DFT results

* rock-salt PbSe [Fm-3m]: r2SCAN+rVV10 volume 28.9 Å³ per atom [measured: volume = 28.71 Å³/atom (diffraction)]
* MgSbSe2I [C2/m, #12]: vdW-DF volume 31.0 Å³ per atom
* TaWMo4 [Cmmm, #65], -2% isotropic strain within the (010) plane: r²SCAN volume 15.6 Å³ per atom
* InAlWO6 [P-31c, #163], +1% isotropic strain within the (0001) plane: GGA-PBEsol volume 11.1 Å³ per atom
* MnFe3Ni2Ge2 [Fmmm]: GGA-PBEsol volume 11.5 Å³ per atom
* rock-salt strontium oxide [Fm-3m, #225], -1.2% isotropic strain within the (110) plane: PET-OMAD-S (machine-learned potential) volume 16.5 Å³ per atom [measured: unstrained SrO (Fm-3m): volume = 14.99 Å³/atom (diffraction)]
* HfFeGa5 [P4/mmm, #123]: r²SCAN volume 15.7 Å³ per atom
* Na2GaI3 [Immm, #71]: GGA-PBEsol volume 33.2 Å³ per atom
* ordered Cd0.5Zn0.5GeBi2 [I-4, #82], -3% isotropic strain within the (001) plane: HSE volume 32.3 Å³ per atom
* Mo2CrMn3 [R-3m, #166]: vdW-DF-cx volume 12.3 Å³ per atom
* Ca2Au3Si [R-3m, #166]: HISS volume 20.2 Å³ per atom
* Ba2AlBiO6 [Fm-3m]: HSE volume 13.3 Å³ per atom
* W2RuNi [P4/mmm, #123]: r2SCAN+rVV10 volume 13.8 Å³ per atom
* LiLaTe2 [P3m1, #156]: TM (remark: doubtful: the cell isn't fully relaxed) volume 33.6 Å³ per atom
* RbPbSbBr4Cl2 [C2]: GGA-PBEsol volume 38.1 Å³ per atom
* RbKHgO2 [I4mm, #107]: r²SCAN volume 23.0 Å³ per atom